Simulation summary

| Formula | Space group | System | Functional | Remark | Atomic volume [A^3/atom] | experiment |
|---|---|---|---|---|---|---|
| tetragonal MnOs4Co2Pd | I4/mmm | - | HSEsol | doubtful: it relaxed to a cell whose proportions differ from the given one's by over 8% | 13.2 | - |
| monoclinic PbTi3O7 | P21/m | -1.5% axial strain in the [010] direction | r²SCAN | - | 12.2 | - |
| orthorhombic Ti3Rh2Cu2Al | Pmm2 | - | GGA-PBEsol | - | 14.3 | - |
| CTe2 | P42/mnm | - | rVV10 | - | 34.7 | - |
| hexagonal BiTiO3 | P63/mmc | - | SevenNet-0 (machine-learned potential) | - | 14.0 | - |
| tetragonal Fe5CoNi2 | I4/mmm | - | GGA-PBEsol | - | 10.9 | - |
| Au2In2Sb | P-3m1 | -1% biaxial strain in the (0001) plane | GGA-PBEsol | - | 23.4 | - |
| tetragonal SrAu5Zn | I-4m2 | at a pressure of 2.5 GPa | PET-MAD-S 1.6 (machine-learned potential) | - | 19.3 | - |
| cubic CsRbV2N4 | F-43m | biaxially strained by -3.6% in the (001) plane | HSE | - | 17.0 | - |
| rhombohedral MnCo4Te6 | R-3 | biaxially strained by -2% in the (0001) plane | PET-OMat-S (machine-learned potential) | not the ground state | 19.4 | - |
| tetragonal ZnCs2CdF6 | P4/mmm | at a pressure of 3 GPa | r²SCAN | - | 16.0 | - |
| tetragonal HgF | I4/mmm | - | optPBE-vdW | - | 19.8 | volume = 18.25 Å³/atom (diffraction) |
| tetragonal FeCo3Al2 | P4/mmm | +1% axial strain in the [001] direction | GGA-PBEsol | - | 11.3 | - |
| Pd4Cu2InGa | I4/mmm | - | LAK | - | 15.6 | - |
| orthorhombic Ca3GeO | Imma | +1.5% axial strain in the [010] direction | GGA-PBEsol | - | 20.6 | unstrained Ca3GeO (Pm-3m): volume = 21.14 Å³/atom (diffraction) |
| hexagonal GeAs2O7 | P63/m | - | r²SCAN | - | 13.7 | - |
| rhombohedral Pb5Hf3Ti2O15 | R3m | at a pressure of 10 GPa | SevenNet-0+D3(BJ) (machine-learned potential) | - | 12.8 | - |
| rhombohedral ordered Mg0.5Hg0.5Se | R3m | - | revTPSS | - | 28.2 | - |
| orthorhombic Na2PtS2 | Immm | -1.6% axial strain in the [010] direction | GGA-PBEsol | - | 19.5 | - |
| PbCd4S3Se2 | I4mm | - | r²SCAN | - | 22.9 | - |
| orthorhombic MoCu2B4 | Immm | - | PET-OMat-S (machine-learned potential) | - | 9.0 | - |
| Ba2SrFeO6 | Fm-3m | - | optB88-vdW | - | 15.2 | - |
| rhombohedral Ta4HfSSe9 | R3m | - | rVV10 | - | 23.1 | - |
| hexagonal BaGe2 | P6/mmm | - | r2SCAN+SOC | - | 28.3 | BaGe2 (I41/amd): volume = 27.93 Å³/atom (diffraction) |
| tetragonal Ti2Ni | I4/mcm | - | HSE12 | - | 14.6 | Ti2Ni (Fd-3m): volume = 15.11 Å³/atom (diffraction) |
| tetragonal Ta3Ti3In2 | I4mm | - | r2SCAN+SOC | - | 18.4 | - |
| monoclinic In3PAsSb | Pm | - | GGA-PBEsol | - | 29.2 | - |
| orthorhombic C2H6IBi | Pbca | - | rVV10 | - | 15.0 | - |
| orthorhombic ordered Sn0.75Si0.25 | Imm2 | at a pressure of 0.5 GPa | r²SCAN | - | 30.7 | - |
| SnSTe | Aem2 | - | rev-vdW-DF2 | - | 27.2 | - |
| Mn2Au4Ag3 | C2/m | - | PET-OMat-S (machine-learned potential) | - | 17.2 | - |
| monoclinic Pb2S3 | P21/c | at a pressure of 0.5 GPa | GGA-PBEsol | - | 24.6 | - |